Computed values

compound  symmetry  system  theory  remark  result  experiment
BeZnSi<sub>2</sub>P<sub>4</sub>  I-4, no. 82  -  DFT-PBEsol  -  hole mass (harmonic mean over directions) 0.293 m_e; shear modulus (Hill average) 62.11 GPa; Young's modulus (Hill average) 153.1 GPa; elastic constant C11 153.9 GPa; elastic constant C12 63.68 GPa; elastic constant C13 66.60 GPa  -
KAgF<sub>6</sub>  R-3m, no. 166  under an applied pressure of 6 GPa  DFT-PBEsol  -  lowest optical phonon at the zone centre (negative if imaginary) -81.51 cm⁻¹  -
CaMgIn<sub>2</sub>  Fm-3m, no. 225  -  DFT-PBEsol  without LO-TO splitting  top optical phonon 183 cm⁻¹  -
TaAgAl  I4mm, no. 107  -  PET-OMat-S (machine-learned potential)  -  energy of formation -0.05 eV per atom  -
Rb<sub>2</sub>ZnSiTe<sub>4</sub>  I-42m, no. 121  -  PET-OMAD-S (machine-learned potential)  -  elastic constant C44 9.37 GPa; Poisson's ratio (Hill average) 0.252; longitudinal speed of sound in a polycrystal 2.644 km/s; transverse speed of sound in a polycrystal 1.522 km/s; elastic Debye temperature 157.8 K  -
Zr<sub>4</sub>AlSiN<sub>2</sub>  P-6m2, no. 187  -  PET-MAD-S 1.6 (machine-learned potential)  -  volume 16.0 Å³ per atom  -
ordered In<sub>0.25</sub>Ga<sub>0.5</sub>Al<sub>0.25</sub>P  P-42m, no. 111  -  DFT-HSE06  without LO-TO splitting  top optical phonon 425 cm⁻¹  -
Li2PbCl4  C2/m  -  DFT-r2SCAN  -  energy of formation -1.75 eV per atom  -
ordered AlP<sub>0.25</sub>As<sub>0.75</sub>  Amm2, no. 38  -  PET-OMat-S (machine-learned potential)  -  shear modulus (Hill average) 40.86 GPa; Young's modulus (Hill average) 102.8 GPa; Poisson's ratio (Hill average) 0.257; Vickers hardness (empirical estimate) 6.169 GPa; longitudinal speed of sound in a polycrystal 6.152 km/s; transverse speed of sound in a polycrystal 3.516 km/s  -
MgCu2GeTe4  I-42m  +4.5% biaxial strain in the (001) plane  r2SCAN+D3(BJ)  -  calculated band gap 0.21 eV  -
ordered Cd<sub>0.5</sub>Hg<sub>0.5</sub>BiAs  Pm, no. 6  -  PET-OMat-S (machine-learned potential)  -  energy of formation 0.07 eV per atom  -
Mn<sub>2</sub>FeSn<sub>3</sub>  Cmmm, no. 65  -  DFT-PBEsol  -  bulk modulus 122 GPa  -
InGaN2  R3m  at 4 GPa  DFT-r2SCAN  -  calculated smallest direct gap 0.605 eV  In0.5Ga0.5N (alloy, wurtzite, P63mc): band gap = 1.75 eV (film, 295 K, optical absorption)
La<sub>2</sub>RhNi<sub>2</sub>  Immm, no. 71  -  DFT-PBEsol  -  bulk modulus 101 GPa  -
CrSi2-type TaGe<sub>2</sub>  -  -  DFT (LDA)  -  density of states within about 0.2 eV of the Fermi level 0.382 states/eV per atom  -
MgCdZnSe3  P1  -  DFT-PBEsol  -  lattice constant a 7.182 Å; lattice constant b 7.195 Å; lattice constant c 7.210 Å; density 4.780 g/cm³; mean distance to the nearest neighbour 2.494 Å  -
MgAl<sub>2</sub>Se<sub>4</sub>  I-42m, no. 121  -  PET-OMAD-S (machine-learned potential)  -  elastic constant C44 20.21 GPa; Poisson's ratio (Hill average) 0.293  -
Na2PdPtP2S8  Fmmm  -  DFT (LDA)  doubtful: it includes the strain energy of another functional's geometry  energy of mixing from NaPdPS4 and NaPtPS4 in the I4/mcm structure -0.310 meV/atom  -
zircon-type ScPO<sub>4</sub>  I4<sub>1</sub>/amd, no. 141  -  r2SCAN+rVV10  -  energy of formation -3.23 eV per atom  -
InGeO<sub>3</sub>  P-31m, no. 162  -  DD-r2SCANH  -  calculated smallest direct gap 4.308 eV  -
Ti<sub>5</sub>MoSi<sub>2</sub>  P-4m2, no. 115  -  DFT-r2SCAN  -  volume 15.2 Å³ per atom  -
Rb2KInBr4  P2/m  -  DFT-PBEsol  -  shear modulus (Hill average) 7.04 GPa; Young's modulus (Hill average) 18.43 GPa; Poisson's ratio (Hill average) 0.308; longitudinal speed of sound in a polycrystal 2.666 km/s; transverse speed of sound in a polycrystal 1.403 km/s  -
SrRhZnAl<sub>2</sub>  I4mm, no. 107  -  PET-OMat-S (machine-learned potential)  -  bulk modulus 62 GPa  -
AlPS<sub>4</sub>  I-4, no. 82  ε<sub>biax</sub> = +1.5% in the (001) plane, all other strains zero  DFT-r2SCAN  -  mean distance to the nearest neighbour 2.089 Å; shortest distance from P to its first shell of neighbours 2.052 Å; longest distance from P to its first shell of neighbours 2.052 Å  -
Mg<sub>3</sub>N<sub>2</sub>  P6<sub>3</sub>/mmc, no. 194  +3% biaxial strain parallel to (0001)  PET-MAD-S 1.6 (machine-learned potential)  -  energy relative to the unstrained cell 19.49 meV/atom; mean in-plane stress, positive in tension 7.743 GPa  -
Ba<sub>2</sub>HgCu  R3m, no. 160  -  DFT-r2SCAN  -  density of states within about 0.2 eV of the Fermi level 0.895 states/eV per atom; mean Fermi velocity 3.530 10⁵ m/s  -
NaFeTiS<sub>4</sub>  Cm, no. 8  under an applied pressure of 2.5 GPa  DFT-HSE06  -  largest spin moment on one atom 1.231 μB  -
TiNb<sub>2</sub>Mo<sub>3</sub>  Cmm2, no. 35  +1.2% biaxial strain parallel to (100)  MACE-MPA-0 (machine-learned potential)  without LO-TO splitting  top optical phonon 218 cm⁻¹  -
BaAu<sub>2</sub>SiTe<sub>3</sub>Se  Cm, no. 8  -  DFT-PBEsol  -  density 7.407 g/cm³; mean distance to the nearest neighbour 2.583 Å; lattice constant a 9.885 Å; lattice constant b 9.440 Å; lattice constant c 6.499 Å; β of the conventional cell 131.0 °  -
Ba2Al  I4/mmm  -  DFT-PBEsol  -  bulk modulus 15 GPa  -
FeB  P-6m2, no. 187  -  CHGNet 0.3.0 (machine-learned potential)  without LO-TO splitting  top optical phonon 547 cm⁻¹  -
TiNb<sub>2</sub>  I4/mmm, no. 139  -  DFT-r2SCAN  -  volume 17.7 Å³ per atom  -